Calculated properties

TPSS run on Ca2SbAt (space group R-3m), neutral He_i, periodic cell with 28 atoms finished: computed largest energy gap near the Fermi level = 1.358 eV, computed energy separation between the highest filled and lowest empty states = 1.358 eV
hybrid DFT (HSE06) run on kesterite-type Cu2ZnGeS4, Se_Ge, on 1 of 4 sublattice sites finished: computed largest energy gap near the Fermi level = 1.017 eV, computed energy separation between the highest filled and lowest empty states = 1.017 eV; vs measured: undoped Cu2ZnGeS4 (I-4): band gap 2.25 eV (single crystal, spectroscopic ellipsometry at room temperature)
DD-RSH-CAM run on K2ScBiTe4 (space group P2/m), Sn substituting for Bi, 1 in 4 finished: computed largest energy gap near the Fermi level = 1.226 eV, computed energy separation between the highest filled and lowest empty states = 0.262 eV, largest atomic spin magnetic moment = 0.156 Bohr magnetons
hybrid DFT (HSE06) run on GaAlNP (space group Cm), Sb_P (site 2 of 3), on 1 of 9 sublattice sites finished: computed largest energy gap near the Fermi level = 0.363 eV, computed energy separation between the highest filled and lowest empty states = 0.363 eV
hybrid DFT (HSE06) run on WO3 (space group P4/nmm), Lu_W, on 1 of 8 sublattice sites finished: computed largest energy gap near the Fermi level = 1.707 eV, computed energy separation between the highest filled and lowest empty states = 0.000 eV, M_tot per cell = 2.997 Bohr magnetons, largest atomic spin magnetic moment = 1.201 Bohr magnetons; vs measured: undoped WO3 (P21/c): band gap 2.62 eV
LMBJ run on BaSr3O4 (space group Pm-3m), Se substituting for O (next to 2 Ba and 4 Sr), 1 in 16 finished: computed largest energy gap near the Fermi level = 3.918 eV, computed energy separation between the highest filled and lowest empty states = 3.918 eV
PBE0 run on KBaVF6 (space group P3m1) (remark: doubtful) finished: computed largest energy gap near the Fermi level = 4.450 eV
HISS run on InAl3P4 (space group Cm), Ga_Al (site 3 of 3), on 1 of 18 sublattice sites finished: computed largest energy gap near the Fermi level = 2.688 eV, computed energy separation between the highest filled and lowest empty states = 2.688 eV